r2SCAN run on VIr4Be3(001) surface (space group #59) finished: work function = 5.23 eV
HSE06 run on La4Cu3RhO12 (space group P21/c) finished: computed band gap with spin-orbit coupling = 1.04 eV
PBEsol run on Zr4Ti3Ge2C6 (space group #194) finished: bulk modulus = 195 GPa
r2SCAN+rVV10 run on BaAuC8 (space group #12) finished: formation energy = -0.12 eV/atom
r2SCAN run on NaTi9Ta4NS25 (space group P1) finished: density = 3.77 g/cm³, energy above competing phases = 19 meV/atom, cohesive energy = 5.26 eV/atom, states at Fermi level = 0.38 per eV per atom
HSEsol run on Ba3In2P4 (space group #15) finished: volume = 29.3 Å³/atom
r2SCAN+U run on K2MnBAsO6 (space group #4) finished: computed least direct gap = 3.29 eV, computed band gap with spin-orbit coupling = 3.14 eV
r2SCAN run on Ba4Sc2Hf2O11 (space group #5) finished: shear modulus = 72 GPa, Young's modulus = 182 GPa
r2SCAN run on W5Ge2 (space group I4/mmm), (001) surface finished: surface energy = 1.28 J/m2
r2SCAN run on Sr2Cu2Al (space group Immm), (310) surface finished: surface energy = 0.67 J/m2
LDA run on Co2Pt5B2 (space group #164) finished: formation energy = -0.02 eV/atom
r2SCAN run on NbNi3 (space group P63/mmc) finished: volume = 12.0 Å³/atom; vs observed: NbNi3 (Pmmn): volume = 12.44 Å³/atom (diffraction)
the study of a defect (r2SCAN, against HSE06's band edges) run on Sr2Sc2O5 (space group Ima2), N on O's site finished: defect's formation energy in mid-gap, under the growth that favours it = 1.71 eV
HSE06 run on LiGaAl2O2N2 (space group P-4m2) finished: computed band gap = 4.78 eV
PBEsol run on ReRh (space group Pmma) finished: density = 17.32 g/cm³, energy above competing phases = -18 meV/atom, states at Fermi level = 0.50 per eV per atom
HSE06 run on NaGdZn6Ni12O32 (space group #8) finished: formation energy = -1.06 eV/atom
r2SCAN run on Ca3Cu4MgN4 (space group #115) finished: energy above competing phases = 30 meV/atom
HSE06+D3 run on PbHg2S2O6F8 (space group P-3) finished: computed least direct gap = 4.09 eV, computed band gap with spin-orbit coupling = 3.24 eV, density = 5.23 g/cm³, energy above competing phases = 16 meV/atom
r2SCAN run on ScTiN (space group R-3m) (remark: the magnetic order is undecided) finished: net magnetic moment = 0.00 μB/atom
r2SCAN+rVV10 run on CsInSb (space group #12) finished: computed band gap = 0.53 eV
HSE06+D3 run on AgGa5Te8 (space group #111) finished: volume = 29.3 Å³/atom
HSE06 run on Be2SeS (space group #186), carriers: holes finished: hole mass in HSE06, in the lightest direction = 0.37 mₑ, hole mass in HSE06, in the heaviest direction = 1.53 mₑ, assured density-of-states mass of the holes in HSE06 = 0.54 mₑ, complexity factor of the holes in HSE06 = 1.1, assured complexity factor of the holes in HSE06 = 1.1, least vertical distance from the holes' band to the next, near its edge, in HSE06 = 0.14 eV
r2SCAN run on CsLuSc2Zr2N6 (space group P63/mmc) finished: net magnetic moment = 0.00 μB/atom
r2SCAN+rVV10 run on Al2VTe4 (space group #166) finished: density = 4.89 g/cm³, energy above competing phases = 1 meV/atom, cohesive energy = 3.76 eV/atom
derived from HSE06, and from the study of a defect (r2SCAN, against HSE06's band edges) run on Ta2SiO7 (space group C2/c), interstitial H finished: formation energy of H⁺ at hydrogen's donor level = 1.89 eV
HSE06 run on H2Si2O3 (space group Ccc2) finished: computed least direct gap = 8.52 eV
r2SCAN run on Co2Be3Si(110) surface (space group #99) finished: work function = 4.99 eV
r2SCAN+rVV10 run on CdAl2SiAs4 (space group #82) finished: shear modulus = 39 GPa, Young's modulus = 100 GPa
r2SCAN+rVV10 run on 4H-gallium monoarsenide (space group #186) finished: volume = 22.5 Å³/atom; vs observed: GaAs (F-43m): volume = 22.59 Å³/atom (diffraction)
r2SCAN run on CoPt2O (space group #12) finished: density = 14.70 g/cm³, energy above competing phases = 293 meV/atom, cohesive energy = 5.08 eV/atom, states at Fermi level = 0.44 per eV per atom
PBEsol run on Ni2In2Ga (space group #164) finished: formation energy = -0.28 eV/atom
HSE06 run on BiSc3S6 (space group #206) finished: computed band gap = 1.88 eV